Calculated properties

DFT (r2SCAN) run on TaNbS4 (P-3m1), substitutional Br on the S site (site 1 of 4), 12.5% Br doping finished: electronic DOS in a window of about ±0.4 eV centered on the Fermi energy = 0.477 states/eV per atom
HSE06@PBE run on Na2BiNbO6 (R3), neutral O vacancy (site 1 of 2), 30 atoms per supercell finished: calculated E_LUMO − E_HOMO = 2.100 eV
DFT (PBE) run on Ti, slab cut parallel to the (10-10) plane, t ≈ 11 Å, outermost Ti atoms replaced with Ta finished: calculated energy gap = 0.00 eV
r2SCAN+SOC run on ThRhAl (P-62m), (10-10) surface, 6.1 Å film finished: vacuum work function = 2.81 eV
DFT (PBE) run on Mg2Zn3O5 (R-3m), substitutional Ag on the Zn site (site 2 of 2), sublattice concentration 1/12 (remark: doubtful) finished: net spin magnetization integrated over the cell = 1.001 Bohr magnetons, largest local magnetic moment (spin contribution) = 0.347 Bohr magnetons
DFT (PBE) run on β-Cu2HgI4 (1 0 1), 5.6 Å thick finished: calculated smallest direct gap = 1.273 eV; vs measured: Cu2HgI4 (I-42m): band gap 1.96 eV (film, optical measurement)
DFT (PBEsol) run on SrCaTi2O6 (1 0 0) (I-42m), 5.4 Å thick finished: EA = 2.39 eV
HSE03 run on O2-type LiCoO2 finished: calculated energy gap = 3.89 eV
DFT (PBE) run on CoNiSi4 (1 0 0) (P4/nmm), 7.6 Å thick finished: vacuum work function = 4.94 eV
LAK run on SnGeHf2O6, substitutional Nb on the Hf site in a sheet, sublattice concentration 1/6 (remark: doubtful) finished: vacuum work function = 4.00 eV
DFT (PBEsol) run on FeNiB (0 1 0) (Ima2), 5.0 Å thick finished: mean nearest-neighbour distance = 2.003 Å, extent of the slab's atomic coordinates along the surface normal = 4.066 Å, closest atom–atom distance = 1.944 Å
DFT (r2SCAN) run on SiGe2N4 (I-42d), neutral N self-interstitial, relative to the pure elements, supercell of 28 atoms finished: formation enthalpy = 4.49 eV
DFT (PBEsol) run on Ge3N4 (I-43d), neutral N vacancy, 28-atom cell, N-rich (remark: doubtful) finished: formation enthalpy = 2.58 eV
DFT (PBE) run on Ag6InSn (P4/mmm), substitutional Al on the Sn site, sublattice concentration 1/4 finished: lattice parameter along the a axis = 4.233 Å, c lattice constant = 8.445 Å, average of the 12 shortest interatomic distances from the doping site = 2.930 Å, volume change per atom = -1.425 %
DFT (PBE) run on SnSi4C5 (P3m1), substitutional P on the C site (site 3 of 5), sublattice concentration 1/15 finished: lattice parameter along the a axis = 3.238 Å, c lattice constant = 13.26 Å, average of the 4 shortest interatomic distances from the doping site = 2.218 Å, volume change per atom = 3.686 %
WC run on Hg3ZnSe2Te2 (Pm) finished: calculated energy gap = 0.00 eV
DFT (PBE) run on PbFCl-type SrFCl finished: electron effective mass m* = 0.58 m₀
DFT (PBEsol) run on Li6TaNb2O6 (P-31m) finished: electronic DOS in a window of about ±0.4 eV centered on the Fermi energy = 0.183 states/eV per atom
PBE+D3(BJ) run on WMoS4 (Pm), freestanding sheet, number of layers: 3 finished: calculated energy gap = 1.01 eV; vs measured: WMoS4 (alloy, P63/mmc): optical gap 1.87 eV (1 layer, reflectance contrast at room temperature)
DFT (PBE) run on Sr2TiRuO6 (P4/mmm) finished: net magnetic moment μ = 0.02 μ_B/atom
DFT (r2SCAN) run on pyrite-type OsS2 (0 0 1) (Pa-3), 5.6 Å thick finished: calculated smallest direct gap = 0.919 eV
DFT (PBE) run on InAl3N4 (Pm), neutral N vacancy (site 3 of 4), relative to the pure elements, supercell of 32 atoms finished: formation enthalpy = 4.06 eV
PBE+D4 run on InP, slab cut parallel to the (110) plane, t ≈ 10 Å, outermost P atoms replaced with N finished: ionization potential = 4.77 eV
DFT (LDA) run on TiIrO4 (1 0 0) (Cmmm), 9.6 Å thick finished: electronic DOS in a window of about ±0.2 eV centered on the Fermi energy = 0.601 states/eV per atom